Relaxed structures from a DFT study of Fe on B's site in BN (F-43m)

They can include metastable forms and reference structures, such as a clean host or a free molecule. Learned potentials proposed many of the starting structures, and made any amorphous part.

A periodic cell (B63FeN64, charge -1, net moment 4 μB), relaxed in HSE06:
128
Lattice="-7.2194 0 7.2194 0 7.2194 7.2194 -7.2194 7.2194 0" pbc="T T T"
N -2.706 2.706 2.705
N -4.513 4.512 2.705
N -6.32 6.32 2.709
N -8.119 8.118 2.708
B -3.61 3.609 3.61
B -5.418 5.417 3.609
B -7.219 7.219 3.606
B -9.021 9.02 3.609
N -4.513 2.706 4.512
N -6.317 4.512 4.511
N -2.707 4.512 4.512
N -8.122 6.315 4.512
N -4.513 6.316 4.512
N -9.925 8.121 4.512
N -6.316 8.122 4.512
N -8.122 9.926 4.511
B -5.417 3.608 5.418
B -7.219 5.413 5.414
B -3.609 5.417 5.418
B -9.024 7.218 5.414
B -5.415 7.219 5.414
B -10.83 9.02 5.418
B -7.219 9.025 5.414
B -9.021 10.83 5.418
N -6.319 2.709 6.319
N -8.122 4.513 6.315
N -4.513 4.512 6.315
N -9.924 6.315 6.315
N -6.317 6.316 6.316
N -2.713 6.319 6.318
N -11.726 8.119 6.318
N -8.121 8.121 6.317
N -4.515 8.122 6.315
N -9.925 9.925 6.315
N -6.317 9.925 6.315
N -8.119 11.728 6.319
B -7.219 3.604 7.22
B -9.024 5.413 7.22
B -5.414 5.412 7.221
B -10.83 7.219 7.22
B -7.219 7.219 7.22
B -3.609 7.218 7.22
Fe 0 7.219 7.218
B -9.024 9.025 7.221
B -5.415 9.025 7.22
B -10.829 10.828 7.226
B -7.22 10.833 7.22
B -12.608 9.049 7.251
B -9.05 12.608 7.251
N -8.119 2.709 8.117
N -9.925 4.512 8.121
N -6.316 4.513 8.122
N -11.725 6.319 8.118
N -8.121 6.317 8.121
N -4.515 6.315 8.122
N -9.924 8.123 8.122
N -6.318 8.121 8.121
N -2.713 8.119 8.118
N -8.122 9.925 8.122
N -4.513 9.925 8.121
N -11.704 9.953 8.123
N -9.954 11.704 8.123
N -6.32 11.728 8.117
N -13.379 8.268 8.269
N -8.279 13.389 8.269
B -9.021 3.607 9.022
B -10.83 5.417 9.022
B -7.219 5.413 9.026
B -9.024 7.219 9.027
B -5.414 7.218 9.026
B -12.608 7.25 9.05
B -14.407 9.043 9.045
B -10.823 9.029 9.031
B -7.22 9.025 9.026
B -3.609 9.021 9.022
B -12.629 10.833 9.03
B -9.029 10.824 9.03
B -5.417 10.83 9.022
B -10.835 12.628 9.031
B -7.251 12.614 9.045
B -9.05 14.407 9.05
N -8.122 4.512 9.925
N -9.925 6.316 9.925
N -6.317 6.315 9.924
N -8.122 8.122 9.924
N -4.513 8.121 9.925
N -9.926 9.927 9.927
N -6.317 9.926 9.925
N -11.732 11.73 9.927
N -11.703 8.123 9.953
N -13.534 9.951 9.951
N -8.124 11.706 9.951
N -9.955 13.534 9.953
B -9.021 5.417 10.831
B -10.829 7.225 10.83
B -7.219 7.219 10.834
B -12.628 9.028 10.835
B -9.029 9.028 10.825
B -5.417 9.02 10.831
B -14.432 10.828 10.83
B -10.829 10.828 10.83
B -7.226 10.829 10.83
B -12.629 12.629 10.825
B -9.029 12.629 10.835
B -10.829 14.432 10.83
N -8.119 6.32 11.728
N -9.954 8.123 11.704
N -6.319 8.118 11.728
N -11.731 9.927 11.73
N -8.124 9.951 11.706
N -13.534 11.706 11.706
N -9.927 11.73 11.73
N -11.704 13.534 11.704
B -9.051 7.251 12.61
B -10.835 9.029 12.63
B -7.251 9.044 12.615
B -12.628 10.824 12.631
B -9.029 10.833 12.63
B -14.407 12.613 12.615
B -10.823 12.628 12.63
B -12.607 14.406 12.61
N -8.279 8.27 13.388
N -13.378 13.387 13.388
N -9.954 9.953 13.534
N -11.703 11.704 13.534
B -9.05 9.048 14.408
B -10.829 10.828 14.432
B -12.608 12.609 14.408

A periodic cell (B63FeN64, charge -2, net moment 3 μB), relaxed in HSE06:
128
Lattice="-7.2194 0 7.2194 0 7.2194 7.2194 -7.2194 7.2194 0" pbc="T T T"
N -2.706 2.705 2.705
N -4.514 4.513 2.705
N -6.32 6.32 2.712
N -8.118 8.117 2.712
B -3.61 3.609 3.61
B -5.421 5.42 3.607
B -7.219 7.219 3.603
B -9.018 9.017 3.607
N -4.513 2.706 4.513
N -6.318 4.513 4.512
N -2.706 4.512 4.513
N -8.123 6.315 4.513
N -4.514 6.317 4.512
N -9.925 8.12 4.512
N -6.316 8.123 4.513
N -8.121 9.925 4.512
B -5.421 3.606 5.421
B -7.221 5.412 5.414
B -3.606 5.42 5.421
B -9.026 7.217 5.414
B -5.413 7.221 5.414
B -10.832 9.017 5.422
B -7.217 9.025 5.414
B -9.018 10.832 5.421
N -6.32 2.712 6.319
N -8.123 4.513 6.315
N -4.513 4.513 6.316
N -9.925 6.315 6.315
N -6.317 6.317 6.317
N -2.713 6.32 6.319
N -11.726 8.118 6.319
N -8.121 8.121 6.317
N -4.514 8.122 6.315
N -9.925 9.925 6.316
N -6.316 9.924 6.315
N -8.118 11.725 6.319
B -7.219 3.601 7.22
B -9.026 5.412 7.218
B -5.412 5.412 7.222
B -10.837 7.219 7.22
B -7.219 7.219 7.22
B -3.601 7.218 7.22
B -9.026 9.026 7.222
B -5.413 9.025 7.218
B -10.829 10.828 7.23
B -7.22 10.837 7.221
B -12.625 9.032 7.256
B -9.033 12.624 7.256
N -8.118 2.712 8.117
N -9.925 4.513 8.12
N -6.316 4.513 8.122
N -11.726 6.32 8.117
N -8.121 6.317 8.12
N -4.514 6.315 8.122
N -9.925 8.122 8.122
N -6.317 8.12 8.12
N -2.713 8.118 8.117
N -8.123 9.924 8.122
N -4.513 9.925 8.12
N -11.704 9.953 8.123
N -9.954 11.704 8.123
N -6.32 11.725 8.117
N -13.383 8.275 8.278
N -8.275 13.382 8.278
B -9.018 3.606 9.019
B -10.832 5.42 9.019
B -7.217 5.412 9.027
B -9.026 7.221 9.027
B -5.412 7.217 9.027
B -12.626 7.255 9.035
B -14.403 9.032 9.034
B -10.828 9.029 9.031
B -7.221 9.026 9.027
B -3.606 9.018 9.019
B -12.628 10.829 9.031
B -9.03 10.827 9.031
B -5.421 10.832 9.019
B -10.83 12.628 9.031
B -7.255 12.625 9.034
B -9.032 14.402 9.035
N -8.121 4.513 9.924
N -9.925 6.317 9.924
N -6.316 6.315 9.924
N -8.123 8.123 9.924
N -4.513 8.121 9.924
N -9.927 9.927 9.927
N -6.317 9.925 9.924
N -11.731 11.73 9.927
N -11.703 8.123 9.954
N -13.535 9.954 9.954
N -8.123 11.703 9.954
N -9.954 13.534 9.954
B -9.018 5.42 10.834
B -10.829 7.229 10.83
B -7.219 7.219 10.838
B -12.628 9.03 10.831
B -9.03 9.03 10.828
B -5.42 9.018 10.833
B -14.428 10.828 10.83
B -10.829 10.829 10.83
B -7.23 10.829 10.83
B -12.628 12.627 10.828
B -9.03 12.627 10.831
B -10.829 14.428 10.83
N -8.118 6.32 11.725
N -9.955 8.123 11.703
N -6.32 8.118 11.725
N -11.731 9.927 11.73
N -8.123 9.954 11.703
N -13.534 11.703 11.702
N -9.927 11.73 11.73
N -11.703 13.534 11.703
B -9.035 7.255 12.626
B -10.831 9.03 12.629
B -7.256 9.034 12.626
B -12.628 10.827 12.629
B -9.03 10.83 12.629
B -14.402 12.623 12.626
B -10.827 12.627 12.629
B -12.623 14.402 12.625
N -8.281 8.281 13.379
N -13.377 13.376 13.379
N -9.955 9.954 13.534
N -11.703 11.703 13.534
Fe -7.219 7.219 14.429
B -9.034 9.033 14.403
B -10.829 10.828 14.428
B -12.624 12.624 14.403

A periodic cell (B63FeN64, charge -3, net moment 2 μB), relaxed in HSE06:
128
Lattice="-7.2194 0 7.2194 0 7.2194 7.2194 -7.2194 7.2194 0" pbc="T T T"
Fe 0 -0.001 -0.001
N -2.705 2.705 2.705
N -4.514 4.513 2.704
N -6.32 6.321 2.711
N -8.118 8.118 2.711
B -3.61 3.609 3.613
B -5.421 5.42 3.611
B -7.219 7.219 3.606
B -9.018 9.017 3.612
N -4.513 2.706 4.511
N -6.318 4.513 4.512
N -2.706 4.512 4.511
N -8.123 6.315 4.511
N -4.515 6.318 4.512
N -9.926 8.119 4.512
N -6.316 8.123 4.511
N -8.12 9.924 4.511
B -5.419 3.607 5.417
B -7.222 5.413 5.409
B -3.607 5.42 5.416
B -9.026 7.216 5.409
B -5.413 7.222 5.41
B -10.832 9.018 5.417
B -7.217 9.024 5.41
B -9.018 10.83 5.417
N -6.32 2.715 6.318
N -8.123 4.513 6.315
N -4.513 4.515 6.316
N -9.925 6.316 6.316
N -6.317 6.316 6.316
N -2.714 6.319 6.318
N -11.726 8.118 6.318
N -8.122 8.12 6.317
N -4.514 8.123 6.316
N -9.925 9.925 6.316
N -6.316 9.924 6.314
N -8.118 11.722 6.319
B -7.22 3.602 7.224
B -9.026 5.412 7.222
B -5.412 5.412 7.227
B -10.837 7.219 7.224
B -7.219 7.218 7.224
B -3.602 7.22 7.223
B -9.027 9.026 7.226
B -5.414 9.025 7.223
B -10.829 10.829 7.234
B -7.218 10.834 7.225
B -12.623 9.036 7.258
B -9.034 12.621 7.259
N -8.119 2.713 8.117
N -9.925 4.513 8.118
N -6.316 4.513 8.122
N -11.726 6.32 8.117
N -8.121 6.317 8.12
N -4.512 6.316 8.121
N -9.925 8.122 8.122
N -6.318 8.12 8.12
N -2.712 8.118 8.117
N -8.123 9.924 8.122
N -4.513 9.924 8.118
N -11.703 9.954 8.123
N -9.955 11.703 8.123
N -6.32 11.724 8.116
N -13.379 8.282 8.277
N -8.279 13.375 8.277
B -9.018 3.607 9.015
B -10.831 5.419 9.015
B -7.218 5.412 9.023
B -9.026 7.221 9.024
B -5.412 7.216 9.023
B -12.628 7.254 9.029
B -14.405 9.031 9.028
B -10.827 9.03 9.028
B -7.22 9.026 9.023
B -3.608 9.018 9.016
B -12.628 10.83 9.029
B -9.031 10.827 9.029
B -5.421 10.83 9.015
B -10.831 12.627 9.028
B -7.253 12.626 9.029
B -9.029 14.403 9.029
N -8.121 4.514 9.924
N -9.925 6.318 9.924
N -6.316 6.315 9.925
N -8.122 8.123 9.924
N -4.513 8.119 9.924
N -9.927 9.926 9.927
N -6.318 9.925 9.925
N -11.731 11.73 9.927
N -11.703 8.123 9.954
N -13.534 9.954 9.955
N -8.124 11.703 9.954
N -9.954 13.533 9.953
B -9.019 5.42 10.837
B -10.829 7.231 10.834
B -7.22 7.219 10.841
B -12.627 9.03 10.834
B -9.029 9.03 10.833
B -5.42 9.017 10.837
B -14.427 10.828 10.833
B -10.829 10.828 10.836
B -7.231 10.83 10.833
B -12.629 12.627 10.832
B -9.03 12.626 10.835
B -10.828 14.425 10.833
N -8.119 6.32 11.725
N -9.953 8.124 11.704
N -6.32 8.118 11.725
N -11.73 9.926 11.73
N -8.123 9.954 11.703
N -13.534 11.703 11.703
N -9.927 11.73 11.73
N -11.705 13.533 11.704
B -9.034 7.255 12.625
B -10.83 9.031 12.627
B -7.256 9.035 12.624
B -12.626 10.827 12.626
B -9.031 10.83 12.626
B -14.402 12.622 12.624
B -10.827 12.625 12.627
B -12.625 14.401 12.624
N -8.277 8.28 13.38
N -13.38 13.376 13.381
N -9.955 9.955 13.535
N -11.703 11.703 13.534
B -9.028 9.029 14.41
B -10.829 10.829 14.429
B -12.63 12.627 14.41

A periodic cell (B63FeN64, net moment 1 μB), relaxed in HSE06:
128
Lattice="-7.2194 0 7.2194 0 7.2194 7.2194 -7.2194 7.2194 0" pbc="T T T"
B -3.615 1.805 1.811
B -5.414 3.603 1.811
B -1.806 3.615 1.811
B -3.605 5.413 1.811
N -2.708 2.708 2.709
N -4.511 4.51 2.709
N -6.317 6.316 2.706
N -8.121 8.121 2.706
B -5.416 1.802 3.618
B -7.222 3.613 3.609
B -3.61 3.609 3.614
B -9.025 5.413 3.613
B -5.414 5.414 3.612
B -1.803 5.416 3.618
B -10.825 7.216 3.609
B -7.219 7.219 3.608
B -3.613 7.222 3.609
B -9.025 9.024 3.612
B -5.414 9.024 3.613
B -7.216 10.825 3.609
N -4.513 2.706 4.515
N -6.317 4.513 4.512
N -2.706 4.512 4.515
N -8.121 6.317 4.51
N -4.514 6.317 4.512
N -9.925 8.121 4.512
N -6.317 8.121 4.51
N -8.121 9.924 4.512
B -9.032 3.621 5.413
B -5.415 3.612 5.416
B -10.818 5.406 5.413
B -7.22 5.415 5.416
B -3.612 5.415 5.416
B -9.023 7.218 5.416
B -5.415 7.22 5.416
B -10.827 9.022 5.416
B -7.219 9.022 5.416
B -3.621 9.031 5.413
B -9.023 10.825 5.416
B -5.407 10.817 5.413
N -6.322 2.713 6.319
N -8.123 4.515 6.316
N -4.513 4.513 6.316
N -9.924 6.315 6.317
N -6.318 6.317 6.316
N -2.712 6.322 6.319
N -11.727 8.116 6.319
N -8.121 8.12 6.317
N -4.515 8.123 6.316
N -9.925 9.924 6.316
N -6.315 9.923 6.316
N -8.117 11.725 6.319
B -7.223 3.614 7.224
B -3.61 3.609 7.219
B -9.024 5.414 7.224
B -5.416 5.416 7.221
B -10.825 7.215 7.224
B -7.219 7.219 7.222
B -3.614 7.222 7.224
B -12.611 9.048 7.229
B -9.023 9.022 7.221
B -5.415 9.023 7.224
B -7.215 10.824 7.224
B -3.61 10.828 7.218
B -9.047 12.609 7.229
N -8.126 2.717 8.122
N -9.926 4.513 8.125
N -6.318 4.515 8.123
N -11.722 6.312 8.122
N -8.121 6.317 8.123
N -4.515 6.317 8.123
N -9.924 8.12 8.122
N -6.318 8.12 8.123
N -2.716 8.125 8.122
N -11.717 9.941 8.122
N -8.121 9.923 8.123
N -4.513 9.925 8.125
N -9.941 11.716 8.122
N -6.312 11.721 8.122
N -13.446 8.214 8.215
N -8.212 13.443 8.215
B -5.414 3.615 9.026
B -7.22 5.416 9.028
B -3.615 5.413 9.026
B -12.611 7.226 9.044
B -9.023 7.218 9.028
B -5.416 7.22 9.028
B -14.431 9.048 9.045
B -10.823 9.024 9.026
B -7.218 9.022 9.028
B -9.025 10.822 9.026
B -7.227 12.609 9.045
B -9.047 14.431 9.044
N -8.121 4.515 9.931
N -9.923 6.317 9.931
N -6.317 6.316 9.929
N -11.718 8.122 9.937
N -8.122 8.121 9.929
N -4.515 8.121 9.931
N -13.536 9.939 9.937
N -9.928 9.927 9.923
N -6.317 9.922 9.931
N -11.73 11.73 9.923
N -8.122 11.718 9.937
N -9.939 13.535 9.937
B -7.219 7.219 10.837
B -9.029 9.029 10.822
B -10.829 10.829 10.827
B -12.629 12.628 10.822
N -8.115 6.323 11.743
N -9.95 8.128 11.709
N -6.323 8.115 11.743
N -11.733 9.925 11.725
N -8.128 9.951 11.709
N -13.53 11.706 11.709
N -9.925 11.732 11.726
N -11.707 13.529 11.709
B -9.063 7.247 12.613
B -7.247 9.064 12.613
B -14.41 12.593 12.613
B -12.595 14.41 12.613
N -8.277 8.279 13.433
N -13.381 13.378 13.433
N -9.956 9.956 13.535
N -11.701 11.701 13.535
Fe -7.219 7.219 14.365
B -9.069 9.07 14.427
B -12.589 12.587 14.427

A periodic cell (B63FeN64, net moment 5 μB), relaxed in HSE06:
128
Lattice="-7.2194 0 7.2194 0 7.2194 7.2194 -7.2194 7.2194 0" pbc="T T T"
Fe -7.219 7.219 0.002
B -1.805 3.611 1.805
B -3.608 5.414 1.805
N -2.707 2.707 2.706
N -4.512 4.511 2.706
N -6.318 6.317 2.709
N -8.121 8.12 2.709
B -3.61 3.609 3.611
B -9.028 5.41 3.619
B -5.414 5.413 3.612
B -1.805 5.414 3.608
B -7.219 7.219 3.612
B -3.609 7.221 3.611
B -9.025 9.024 3.612
B -5.411 9.027 3.619
B -7.217 10.829 3.611
N -4.513 2.706 4.511
N -6.316 4.511 4.511
N -2.707 4.512 4.511
N -8.122 6.316 4.513
N -4.512 6.315 4.511
N -9.927 8.123 4.511
N -6.316 8.122 4.513
N -8.123 9.926 4.511
B -9.028 3.616 5.412
B -5.414 3.611 5.415
B -10.822 5.41 5.412
B -7.218 5.414 5.415
B -3.612 5.414 5.415
B -9.024 7.22 5.415
B -5.414 7.218 5.415
B -10.827 9.024 5.415
B -7.22 9.024 5.415
B -3.617 9.027 5.412
B -9.024 10.826 5.415
B -5.411 10.821 5.412
N -6.317 2.709 6.317
N -8.122 4.513 6.315
N -4.512 4.511 6.315
N -9.925 6.316 6.315
N -6.317 6.317 6.316
N -2.71 6.317 6.317
N -11.729 8.121 6.317
N -8.121 8.121 6.316
N -4.514 8.122 6.315
N -9.927 9.926 6.315
N -6.316 9.924 6.315
N -8.121 11.728 6.317
B -7.219 3.611 7.22
B -9.024 5.414 7.221
B -5.414 5.414 7.219
B -10.827 7.219 7.22
B -7.219 7.219 7.22
B -3.611 7.218 7.22
B -9.024 9.024 7.219
B -5.414 9.024 7.221
B -12.6 9.058 7.238
B -10.829 10.828 7.222
B -7.22 10.826 7.22
B -9.058 12.599 7.238
N -8.12 2.71 8.119
N -9.927 4.511 8.122
N -6.316 4.513 8.121
N -11.728 6.318 8.119
N -8.121 6.316 8.121
N -4.513 6.316 8.121
N -9.925 8.122 8.121
N -6.317 8.121 8.121
N -2.71 8.12 8.119
N -11.708 9.949 8.122
N -8.122 9.925 8.121
N -4.512 9.926 8.122
N -9.949 11.708 8.122
N -6.319 11.728 8.119
N -13.397 8.26 8.26
N -8.261 13.397 8.26
B -7.22 5.414 9.025
B -9.024 7.218 9.025
B -5.414 7.219 9.025
B -10.821 9.027 9.029
B -7.219 9.024 9.025
B -3.611 9.024 9.025
B -12.63 10.836 9.029
B -9.028 10.821 9.029
B -5.415 10.827 9.025
B -10.837 12.63 9.029
B -12.599 7.237 9.06
B -14.42 9.058 9.06
B -7.238 12.598 9.06
B -9.059 14.42 9.06
N -8.123 4.512 9.925
N -9.926 6.315 9.925
N -6.316 6.315 9.924
N -11.708 8.122 9.949
N -8.123 8.122 9.924
N -4.512 8.122 9.925
N -13.535 9.949 9.949
N -9.927 9.926 9.926
N -6.316 9.926 9.925
N -11.731 11.73 9.926
N -8.123 11.707 9.949
N -9.95 13.535 9.949
B -7.219 7.219 10.828
B -9.028 9.028 10.822
B -5.415 9.024 10.827
B -10.829 10.828 10.831
B -7.222 10.828 10.83
B -12.63 12.629 10.822
B -10.829 14.436 10.83
N -8.121 6.317 11.727
N -9.949 8.122 11.708
N -6.318 8.12 11.727
N -11.732 9.926 11.731
N -8.123 9.948 11.708
N -13.535 11.709 11.708
N -9.926 11.731 11.731
N -11.709 13.535 11.708
B -9.058 7.237 12.601
B -7.238 9.057 12.601
B -14.42 12.6 12.601
B -12.6 14.42 12.601
N -8.259 8.259 13.398
N -13.399 13.398 13.398
N -9.949 9.949 13.535
N -11.709 11.708 13.535
B -9.058 9.058 14.42
B -10.829 10.828 14.437
B -12.6 12.599 14.42

A periodic cell (B63FeN64, charge +2, net moment 1 μB), relaxed in DD-RSH-CAM with forces of up to 0.18 eV/Å left:
128
Lattice="-7.2194 0 7.2194 0 7.2194 7.2194 -7.2194 7.2194 0" pbc="T T T"
B -1.853 1.847 0.011
B -3.611 3.607 0.004
B -5.369 5.367 0.011
Fe -7.221 7.217 0.026
B -1.859 0.015 1.849
B -0.017 1.847 1.844
B -5.41 3.599 1.81
B -1.813 3.615 1.81
B -7.205 5.367 1.844
B -3.599 5.404 1.81
B -5.363 7.199 1.848
N -2.71 2.706 2.704
N -4.512 4.508 2.704
N -6.318 6.315 2.703
N -8.123 8.119 2.703
B -3.613 0.008 3.609
B -5.41 1.81 3.599
B -1.812 1.811 3.615
B -7.213 3.606 3.609
B -3.611 3.607 3.607
B -0.009 3.608 3.609
B -9.027 5.411 3.621
B -5.41 5.403 3.615
B -1.812 5.404 3.599
B -7.221 7.217 3.62
B -3.609 7.206 3.609
B -5.414 9.023 3.62
N -4.512 2.706 4.507
N -6.319 4.51 4.508
N -2.71 4.508 4.507
N -8.124 6.315 4.507
N -4.515 6.312 4.506
N -9.926 8.121 4.506
N -6.317 8.119 4.507
N -8.122 9.924 4.508
B -5.372 0.017 5.368
B -7.203 1.841 5.372
B -3.599 1.81 5.404
B -9.027 3.617 5.414
B -5.411 3.615 5.404
B -1.812 3.599 5.404
B -10.819 5.411 5.414
B -7.221 5.415 5.416
B -3.623 5.404 5.404
B -0.019 5.373 5.372
B -9.023 7.219 5.415
B -5.419 7.214 5.415
B -1.85 7.197 5.368
B -7.222 9.019 5.415
B -3.622 9.022 5.414
B -5.415 10.816 5.414
N -6.317 2.707 6.312
N -8.124 4.509 6.313
N -4.516 4.508 6.31
N -9.927 6.314 6.312
N -6.319 6.314 6.312
N -2.717 6.31 6.308
N -11.725 8.123 6.309
N -8.122 8.119 6.312
N -4.515 8.119 6.313
N -9.926 9.926 6.31
N -6.318 9.924 6.313
N -8.124 11.727 6.312
B -5.367 1.848 7.195
B -7.221 3.62 7.217
B -3.611 3.607 7.203
B -9.023 5.415 7.22
B -5.42 5.415 7.215
B -1.856 5.366 7.194
B -10.815 7.217 7.217
B -7.221 7.216 7.217
B -3.626 7.216 7.217
B -9.022 9.018 7.215
B -5.419 9.018 7.22
B -7.221 10.813 7.217
N -8.123 2.706 8.118
N -9.926 4.508 8.119
N -6.317 4.509 8.118
N -11.725 6.311 8.12
N -8.122 6.314 8.118
N -4.515 6.314 8.118
N -9.926 8.119 8.118
N -6.319 8.119 8.118
N -2.716 8.122 8.12
N -11.716 9.939 8.123
N -8.124 9.924 8.118
N -4.516 9.925 8.119
N -9.945 11.713 8.123
N -6.319 11.727 8.118
N -13.406 8.23 8.224
N -8.255 13.422 8.224
B -5.415 3.62 9.024
B -7.222 5.415 9.019
B -3.626 5.411 9.024
B -9.022 7.214 9.019
B -5.42 7.219 9.019
B -10.815 9.021 9.024
B -7.22 9.018 9.019
B -3.623 9.03 9.029
B -9.026 10.813 9.024
N -8.122 4.509 9.922
N -9.926 6.312 9.924
N -6.318 6.315 9.923
N -11.715 8.122 9.939
N -8.124 8.118 9.923
N -4.516 8.121 9.924
N -13.535 9.936 9.935
N -9.927 9.924 9.924
N -6.319 9.924 9.922
N -11.734 11.729 9.925
N -8.126 11.716 9.935
N -9.946 13.53 9.939
B -5.416 5.412 10.817
B -7.221 7.217 10.814
B -9.025 9.021 10.817
B -10.83 10.826 10.829
N -8.124 6.312 11.724
N -9.94 8.121 11.716
N -6.318 8.121 11.724
N -11.732 9.924 11.729
N -8.125 9.932 11.719
N -13.536 11.72 11.719
N -9.929 11.728 11.729
N -11.721 13.531 11.716
N -8.235 8.213 13.432
N -13.426 13.439 13.432
N -9.941 9.936 13.533
N -11.72 11.716 13.533

A periodic cell (B63FeN64, charge +1), relaxed in DD-RSH-CAM:
128
Lattice="-7.2194 0 7.2194 0 7.2194 7.2194 -7.2194 7.2194 0" pbc="T T T"
Fe -7.222 7.219 0.01
B -1.846 0.004 1.843
B -3.618 1.809 1.81
B -0.006 1.844 1.843
B -5.412 3.604 1.81
B -1.812 3.616 1.81
B -7.218 5.376 1.843
B -3.606 5.41 1.81
B -5.379 7.215 1.843
N -2.71 2.708 2.706
N -4.514 4.511 2.707
N -6.319 6.316 2.71
N -8.125 8.122 2.71
B -3.613 0.002 3.611
B -5.413 1.809 3.605
B -1.813 1.81 3.617
B -7.22 3.609 3.611
B -3.612 3.609 3.61
B -0.004 3.61 3.611
B -9.028 5.413 3.62
B -5.412 5.409 3.616
B -1.812 5.41 3.604
B -7.222 7.219 3.618
B -3.612 7.217 3.611
B -5.415 9.026 3.62
N -4.514 2.708 4.51
N -6.319 4.512 4.511
N -2.71 4.511 4.51
N -8.125 6.317 4.512
N -4.514 6.316 4.511
N -9.929 8.122 4.511
N -6.319 8.122 4.512
N -8.125 9.927 4.511
B -5.382 0.003 5.379
B -7.22 1.84 5.378
B -3.607 1.809 5.41
B -9.028 3.618 5.414
B -5.412 3.615 5.41
B -1.812 3.603 5.41
B -10.823 5.412 5.414
B -7.22 5.416 5.417
B -3.618 5.409 5.41
B -0.005 5.379 5.378
B -9.025 7.221 5.417
B -5.418 7.218 5.417
B -1.842 7.216 5.379
B -7.223 9.023 5.416
B -3.621 9.026 5.414
B -5.415 10.821 5.414
N -6.319 2.711 6.315
N -8.125 4.513 6.315
N -4.515 4.512 6.315
N -9.928 6.316 6.315
N -6.319 6.317 6.316
N -2.714 6.316 6.314
N -11.73 8.122 6.315
N -8.124 8.122 6.315
N -4.516 8.122 6.315
N -9.929 9.926 6.315
N -6.319 9.926 6.315
N -8.125 11.727 6.314
B -5.38 1.841 7.213
B -7.222 3.618 7.22
B -3.612 3.61 7.216
B -9.025 5.416 7.222
B -5.419 5.416 7.219
B -1.844 5.378 7.213
B -10.823 7.219 7.22
B -7.222 7.219 7.22
B -3.62 7.219 7.22
B -9.025 9.022 7.218
B -5.418 9.023 7.221
B -1.845 9.061 7.22
B -7.222 10.821 7.22
B -3.612 10.829 7.22
B -5.38 12.596 7.22
N -8.125 2.712 8.121
N -9.929 4.512 8.12
N -6.319 4.513 8.12
N -11.73 6.316 8.12
N -8.124 6.317 8.12
N -4.516 6.316 8.12
N -9.928 8.122 8.121
N -6.319 8.121 8.12
N -2.714 8.123 8.121
N -11.721 9.94 8.123
N -8.125 9.925 8.121
N -4.515 9.926 8.12
N -9.943 11.718 8.123
N -6.319 11.727 8.12
N -13.444 8.216 8.214
N -8.219 13.442 8.214
B -5.415 3.619 9.027
B -7.223 5.416 9.024
B -3.622 5.413 9.027
B -9.025 7.218 9.023
B -5.419 7.221 9.023
B -10.822 9.025 9.027
B -7.221 9.022 9.023
B -9.028 10.819 9.027
N -8.124 4.512 9.925
N -9.929 6.316 9.925
N -6.319 6.317 9.924
N -11.721 8.123 9.939
N -8.125 8.122 9.924
N -4.515 8.122 9.925
N -13.538 9.94 9.939
N -9.929 9.926 9.926
N -6.319 9.926 9.925
N -11.734 11.731 9.925
N -8.125 11.718 9.939
N -9.943 13.535 9.939
B -5.415 5.412 10.821
B -7.222 7.219 10.821
B -9.028 9.026 10.821
B -10.832 10.829 10.83
N -8.125 6.316 11.726
N -9.941 8.123 11.718
N -6.319 8.122 11.726
N -11.734 9.926 11.731
N -8.126 9.939 11.718
N -13.537 11.719 11.718
N -9.929 11.731 11.731
N -11.722 13.534 11.717
N -8.214 8.211 13.444
N -13.449 13.446 13.444
N -9.942 9.939 13.535
N -11.722 11.719 13.535
